| Formula | Space group | Case | Theory | Average volume per atom [A^3/atom] | experiment |
|---|---|---|---|---|---|
| Sr2CuCoO6 | P4/mmm | +2% uniaxial strain along [100] | SevenNet-0 (machine-learned potential) | 11.8 | - |
| AgGaO2 | R3m | - | MACE-MPA-0 (machine-learned potential) | 12.2 | AgGaO2 (Pna21): volume 13.59 Å³/atom (293 K, diffraction) |